Simulation summary

DFT (PBEsol) predicts that monoclinic CoNiCu₃ in Cm, no. 8 has a V/N of 10.9 Å³/atom. PET-MAD-S 1.6 (machine-learned potential) predicts that orthorhombic Ca₈Zn₆CdIn in Cmmm, no. 65 has a V/N of 25.4 Å³/atom. DFT (r2SCAN) predicts that Zr4TiZn in P4/mmm has a V/N of 20.7 Å³/atom. N12 gives monoclinic Ba₂Sn₃O₈ in C2/m, no. 12 a V/N of 16.0 Å³/atom. SevenNet-l3i5 (machine-learned potential) predicts that monoclinic Sr₄Ca₃Zn₂ in C2/m, no. 12 (remark: doubtful: it relaxed to a cell whose proportions differ from the given one's by over 8%) has a V/N of 42.8 Å³/atom. GFN1-xTB (tight binding) gives orthorhombic ordered Ge₀.₂₅Si₀.₇₅ in Cmme, no. 67 a V/N of 23.6 Å³/atom. HSE06+D3 predicts that ZrPt2S2Se4 in Cm has a V/N of 21.9 Å³/atom. PET-OMAD-S (machine-learned potential) predicts that orthorhombic Pd₄Ag in Immm, no. 71 has a V/N of 14.9 Å³/atom. DFT (PBEsol) gives monoclinic MgPb₅Cu₄In₄ in C2/m, no. 12 a V/N of 22.5 Å³/atom. DFT (r2SCAN) predicts that tetragonal In₂AlPSb₂ in I4̄m2, no. 119 has a V/N of 29.9 Å³/atom. DFT (PBEsol) predicts that tetragonal BaMn₂Ge₂ in I4/mmm, no. 139 has a V/N of 20.2 Å³/atom. WC predicts that cubic Au in Im3̄m, no. 229 has a V/N of 17.3 Å³/atom. Experimentally, Au (Fm-3m) has a volume of 16.88 Å³/atom (293 K, diffraction). PET-MAD-S 1.6 (machine-learned potential) predicts that TiTaSi in P4/nmm has a V/N of 15.5 Å³/atom. r²SCAN+SOC predicts that rhombohedral Ag₄Al₃ in R3, no. 146 has a V/N of 16.4 Å³/atom. DFT (PBEsol) predicts that Ag3AuAl4S2Te6 in P1 has a V/N of 27.2 Å³/atom. rev-vdW-DF2 gives tetragonal Zr₄O₄TeS₃ in I4mm, no. 107 a V/N of 16.6 Å³/atom. MACE-MPA-0 (machine-learned potential) gives monoclinic CaPb₂SnS₄ in P2/m, no. 10 a V/N of 26.0 Å³/atom. DFT (r2SCAN) predicts that orthorhombic Ta₃Mo in Immm, no. 71 has a V/N of 17.4 Å³/atom. DFT (PBEsol) predicts that La5YP2S4 in P1 has a V/N of 24.5 Å³/atom. EAM (force field) predicts that hexagonal PdAg₃ in P6₃/mmc, no. 194 has a V/N of 16.5 Å³/atom. DFT (PBEsol) predicts that Hf3TiPt18In2 in I4mm has a V/N of 15.6 Å³/atom. SevenNet-0 (machine-learned potential) gives orthorhombic Ba₃LaRuZnO₈ in Amm2, no. 38 a V/N of 15.8 Å³/atom. DFT (r2SCAN) predicts that monoclinic Ba₅SnS₆ in C2/m, no. 12 has a V/N of 31.7 Å³/atom. DFT (PBEsol) gives monoclinic Mg₅NbO₆ in C2/m, no. 12 a V/N of 9.8 Å³/atom.